Compound; Space group; System; Method; Calculated band gap [eV]; observed
GeSi2; C2/c; -; HSE06@PBE; 0.95; -
BaZnPF; P4/nmm, No. 129; (100) facet, 4.2 Å slab; HSE06@PBE; 1.94; -
Ir₂B₃; C2/m, No. 12; (100) facet, 10.5 Å slab; PBE; 0.00; -
ferroelectric sodium nitrite; -; (110) facet, 6.1 Å slab; HSE06@PBE; 4.71; bulk NaNO2 (Imm2): optical gap = 3.14 eV (293.15 K, optical absorption edge)